We ran HSE06 hybrid DFT on the neutral V_{B} defect (site 1 of 2) in orthorhombic La3B4 in Immm, No. 71 (supercell of 35 atoms, under boron-rich conditions) (remark: doubtful: it includes the strain energy of another functional's geometry) and found that its formation enthalpy is 1.95 eV.
When the Al_{Ge} defect (next to 6 Se) in triclinic Sn2Ge2SSe7 in P1, No. 1 (substituted fraction x = 1/4) is calculated with rVV10 (remark: doubtful: it relaxed to a cell whose proportions differ from the given one's by over 8%), the average DOS within approximately ±0.4 eV of the Fermi level is 0.464 states/eV per atom.
When a 2D slab of orthorhombic WMoS3Se in Pmc21, No. 26 (number of layers: 3) is calculated with mTASK (remark: doubtful), the CBM depth below vacuum is 4.73 eV.
We ran rev-vdW-DF2 on V substituting for Nb in NbReS4 in P-1 (1 in 6) (remark: doubtful: the cells may differ in a second way, such as a distortion that only some of them made, so their differences needn't come from the stated change) and found that its average DOS within approximately ±0.4 eV of the Fermi level is 0.351 states/eV per atom.
When a tetragonal TiNb4C4(001) slab in I4/m, No. 87 (4.4 Å thin film) is calculated with DFT-LDA, the average DOS within approximately ±0.2 eV of the Fermi level is 0.517 states/eV per atom.
We ran HSE06 hybrid DFT on the (100) surface of CaCo2B2N in I4/mmm (5.1 Å film) and found that its calculated band-gap energy is 0.00 eV.
When a tetragonal Fe2Ni3Cu(110) slab in P4/mmm, No. 123 (5.3 Å thin film) is calculated with r2SCAN meta-GGA, the average distance from each atom to its closest neighbor is 2.453 Å, the film thickness (nucleus to nucleus) is 3.539 Å and the shortest interatomic contact is 2.437 Å.
When orthorhombic Ta4W3Ir in Pmmm, No. 47 is calculated with PET-MAD-S 1.6 (machine-learned potential), the ΔE_f is -0.23 eV per atom.
When Pb substituting for Al in AgZn2AlO4 in I-42m (1 in 4) is calculated with mTASK, the net spin magnetic moment per cell is 0.916 μ_B and the largest on-site spin moment is 0.145 μ_B.
We ran optB88-vdW on a monoclinic Ti3Se4(110) slab in C2/m, No. 12 (6.7 Å thin film) and found that its workfunction is 4.92 eV.
We ran HSEsol on SrPtPd2As in C2/m and found that its average DOS within approximately ±0.4 eV of the Fermi level is 0.353 states/eV per atom.
We ran r²SCAN+SOC on orthorhombic Ni2AgSn in Ama2, No. 40 and found that its average DOS within approximately ±0.2 eV of the Fermi level is 0.622 states/eV per atom.
When monoclinic Cr4CoIr3C2 in Cm, No. 8 is calculated with SevenNet-l3i5 (machine-learned potential), the polycrystalline shear modulus in the Voigt-Reuss-Hill approximation is 110.3 GPa, the Hill-averaged Young's modulus is 291.9 GPa, the maximum zone-centre vibrational frequency of the computational cell is 761.7 cm⁻¹, the enthalpy of mixing ΔH_mix from the R-3m end members Cr2Ir2C and Cr2Co2C is -5.989 meV atom⁻¹, the ν_VRH is 0.323 and the polycrystalline longitudinal sound velocity is 5.743 km/s.
We ran HSE06 hybrid DFT on the Hf_{Ti} defect in ordered inverse spinel zinc orthotitanate (substituted fraction x = 1/4) and found that its calculated maximum gap around the Fermi energy is 4.233 eV and its calculated highest occupied to lowest unoccupied eigenvalue gap is 4.233 eV. When undoped Zn2TiO4 (cubic inverse spinel, Fd-3m) is measured, the optical gap is 3.56 eV (direct Tauc plot, phase assigned within multiphase powder, diffuse reflectance Tauc plot).
We ran rVV10 on the Al_{Sn} defect in trigonal ZrSnS2Se2 in P-3m1, No. 164 (substituted fraction x = 1/4) (remark: doubtful) and found that its substitutional energy is -0.92 eV.
When the Sb_{Ge} defect in orthorhombic YAlGeO5 in Pbam, No. 55 (substituted fraction x = 1/4) is calculated with SCAN, the net spin magnetic moment per cell is 1 μ_B and the largest on-site spin moment is 0.256 μ_B.
We ran optB88-vdW on the K_{Li} defect in ilmenite-type lithium niobate in R-3, No. 148 (substituted fraction x = 1/8) and found that its calculated maximum gap around the Fermi energy is 3.906 eV and its calculated highest occupied to lowest unoccupied eigenvalue gap is 3.906 eV. Measurements on undoped LiNbO3 (R3c) find a band gap of 4.0 eV (approximate value).
We ran HSE06+D3(BJ) on monoclinic TaZrS4 in P2/m, No. 10 and found that its average DOS within approximately ±0.4 eV of the Fermi level is 0.304 states/eV per atom.
We ran HSE12s on orthorhombic BiSb3Te6 in Imm2, No. 44 and found that its calculated band-gap energy is 0.00 eV. As measured, BiSb3Te6 (alloy, R-3m) has a band gap of 0.17 eV (FTIR absorption edge).
When the F_{N} defect in hexagonal Nb2WCN2 in P-6m2, No. 187 (substituted fraction x = 1/8) is calculated with r²SCAN-L (remark: doubtful: it includes the strain energy of another functional's geometry), the substitutional energy is 1.63 eV.
When a tetragonal YbAu2(110) slab in I4/mmm, No. 139 (12.9 Å thin film) is calculated with DFT-LDA (remark: doubtful: it includes the strain energy of another functional's geometry), the surface energy σ is 0.88 J m⁻².
When a trigonal InMnVF6(11-20) slab in P312, No. 149 (5.5 Å thin film) is calculated with PBEsol+U (remark: doubtful: it includes the strain energy of another functional's geometry), the surface energy σ is 0.27 J m⁻².
When the neutral V_{Ag} defect (site 2 of 2) in tetragonal Ag2HgGeTe4 in I-4, No. 82 (32-atom simulation cell) is calculated with r2SCAN meta-GGA, the mean outward relaxation of the nearest neighbours around the defect is -0.188 Å and the largest host-atom relaxation distance is 0.207 Å.
We ran HSE06 hybrid DFT on monoclinic Cu2CdGeSe2Te2 in C2, No. 5 and found that its calculated highest occupied to lowest unoccupied eigenvalue gap is 0.763 eV.
We ran r²SCAN+rVV10 on a sheet of MoTe2 in P-6m2 (2 layers) and found that its CBM depth below vacuum is 3.91 eV. As measured, MoTe2 (P63/mmc) has an electron affinity of 4.14 eV (film, 5.6 nm, UPS valence edge combined with the Tauc gap).
When a neutral C-on-Ge antisite (next to 3 Ge and 1 Si) in Ge3Si2C in P3m1 (24-atom cell) is calculated with DFT (PBEsol), the average DOS within approximately ±0.4 eV of the Fermi level is 0.140 states/eV per atom.
When monoclinic Mg6Ni2Ag in C2/m, No. 12 is calculated with DFT (PBEsol), the a-axis length is 7.881 Å, the cell parameter along the b axis is 4.566 Å, the c-axis length is 8.490 Å, the volumetric mass density is 4.034 g cm⁻³, the average distance from each atom to its closest neighbor is 2.678 Å and the Mg–neighbour distance averaged over the 14 closest atoms is 3.002 Å.
When C14 ZrV2 is calculated with r2SCAN meta-GGA, the a-axis length is 5.254 Å and the c-axis length is 8.237 Å. When it is measured, a = 5.233, c = 8.647 Å (hexagonal, X-ray diffraction).
When a tetragonal NaBTiO4(100) slab in I-4, No. 82 (4.9 Å thin film) is calculated with HISS, the calculated minimum direct band gap is 6.525 eV.
When MgCd7Te8 in Fmm2 is calculated with r2SCAN meta-GGA, the calculated maximum gap around the Fermi energy is 1.383 eV and the calculated highest occupied to lowest unoccupied eigenvalue gap is 1.383 eV.
When the Ge_{In} defect in tetragonal InSn3 in I4/mmm, No. 139 (substituted fraction x = 1/8) is calculated with r²SCAN+rVV10+SOC, the substitutional energy is 0.58 eV.
We ran v2-sregTM on BaPd4B in Pnma and found that its average DOS within approximately ±0.4 eV of the Fermi level is 0.298 states/eV per atom.